compound; symmetry; case; functional; remark; result; experiment
Al₂PAs; No. 156; +1% (0001) biaxial strain; r²SCAN; -; "energy relative to the unstrained cell 2.506 meV/atom; mean in-plane stress, positive in tension 1.819 GPa"; -
In₅AlP₄As₂; No. 8; -; PET-OMAD-S (machine-learned potential); without LO-TO splitting; highest zone-center phonon frequency 392 cm⁻¹; -
WMoO6; P21/m; -; rev-vdW-DF2; -; formation energy -2.15 eV per atom; -
PtSeTe; -; two-dimensional structure, ε_biax = +0.5% in plane; PBE+D3(BJ); doubtful; work function 4.96 eV; -
Ti₄MoAl₃; No. 8; -1% (100) biaxial strain; GGA-PBEsol; -; "density of states within about 0.2 eV of the Fermi level 0.789 states/eV per atom; energy relative to the unstrained cell 2.483 meV/atom; mean in-plane stress, positive in tension -2.156 GPa"; -
K₂AuCl₃; No. 164; -; PBE+D3; -; volume 27.8 Å³ per atom; -
rock-salt silver chloride; No. 225; -3% (111) biaxial strain; GGA-PBEsol; -; "lowest optical phonon at the zone centre (negative if imaginary) 115.4 cm⁻¹; mean electronic relative permittivity 5.604; long-wavelength refractive index (mean over directions) 2.367; birefringence (extraordinary less ordinary index) 0.069"; "unstrained AgCl (Fm-3m): electronic permittivity = 3.97; unstrained AgCl (chlorargyrite, Fm-3m): refractive index = 2.07 (at 589 nm, cubic)"
CsCl-type SiRu; Pm-3m; on the lattice of AlRu; GGA-PBE; -; "mean distance to the nearest neighbour 2.601 Å; mean distance from the Si site to its 8 nearest neighbours 2.601 Å"; -
paraelectric SnPS₃; -; +1.5% (001) biaxial strain; PBE0@PBE; -; theoretical smallest direct gap 3.348 eV; -
TiMo₃N₄; No. 10; -; MACE-MPA-0 (machine-learned potential); without LO-TO splitting; highest zone-center phonon frequency 606 cm⁻¹; -
CuPt-ordered Ga₂PAs; -; -; WC; -; theoretical smallest direct gap 0.619 eV; GaP0.5As0.5 (alloy, F-43m): smallest direct gap = 2.04 eV (polycrystal, 1e+17 carriers per cm³, 300 K, electroreflectance)
KNaH₂O₂; No. 6; -; SevenNet-l3i5+D3(BJ) (machine-learned potential); -; formation energy -1.36 eV per atom; -
VNiSi; No. 216; sheared by +3.38% between the [001] and [110] axes; r²SCAN; -; "density of states within about 0.2 eV of the Fermi level 1.087 states/eV per atom; mean Fermi velocity 1.532 10⁵ m/s; spin polarisation near the Fermi level 95.12 %; largest spin moment on one atom 0.948 μB"; -
VNbO₄; No. 65; pressure: 10 GPa; r²SCAN; -; net magnetic moment 0.33 μB per atom; -
Pb₂O₃ (lead sesquioxide); No. 63; +2% uniaxial strain parallel to [100]; GGA-PBE; -; theoretical smallest direct gap 0.921 eV; -
PbHgSTe; No. 160; -; SCAN; doubtful: it includes the strain energy of another functional's geometry; formation energy -0.14 eV per atom; -
Na₄SSe; No. 123; -2% (001) biaxial strain; PET-MAD-S 1.6 (machine-learned potential); -; lowest optical phonon at the zone centre (negative if imaginary) 120.7 cm⁻¹; -
HgCdSTe; No. 160; -; SevenNet-0 (machine-learned potential); -; formation energy -0.34 eV per atom; -
TiMo2SnSe8; C2/m; -; GFN1-xTB (tight binding); doubtful: it relaxed to a cell whose proportions differ from the given one's by over 8%; volume 21.3 Å³ per atom; -
Ga₃SbAs₂; No. 156; -; PET-OMAD-S (machine-learned potential); -; bulk modulus 56 GPa; -
Hf₃Mo₃CN₅; No. 156; -; DFT-LDA; -; density of states within about 0.4 eV of the Fermi level 0.503 states/eV per atom; -
InAu₇O₄; No. 12; -; MACE-MPA-0 (machine-learned potential); -; lowest optical phonon at the zone centre (negative if imaginary) -33.82 cm⁻¹; -
CaYAsS; No. 123; -; rev-vdW-DF2; -; bulk modulus 70 GPa; -
Ti₃W₉Al₄; No. 5; -0.8% (001) biaxial strain; EAM (force field); -; "energy relative to the unstrained cell 3.135 meV/atom; mean in-plane stress, positive in tension -3.724 GPa"; -
GeSc2Te4; -; sheet; GGA-PBEsol; -; electron affinity 4.55 eV; -
KCd₄P₃; No. 166; -; PBEsol+D3(BJ); -; volume 22.6 Å³ per atom; volume = 24.20 Å³/atom (200 K, diffraction)
Al₅P₄As; No. 8; -; GGA-PBEsol; doubtful; mean electron effective mass 0.32 electron masses; -
Pt₂Ni₂SiGe₃; No. 6; -; PET-OMat-S (machine-learned potential); -; lowest optical phonon at the zone centre (negative if imaginary) 73.32 cm⁻¹; -
w-boron nitride; No. 186; -; HSEsol; -; theoretical smallest direct gap 9.901 eV; BN (hexagonal (h-BN), P63/mmc): smallest direct gap = 6.4 eV (film, 300 K, photocurrent spectroscopy)
CaFe₂Sb₃O₈; No. 40; -; PBE+U; -; "lattice constant a 6.301 Å; lattice constant b 12.05 Å; lattice constant c 12.04 Å"; -
Mo₂SeTe₃; No. 11; -; DFT-LDA; -; theoretical band gap 0.00 eV; -
RbCdSb; No. 129; -; r²SCAN; -; volume 34.6 Å³ per atom; -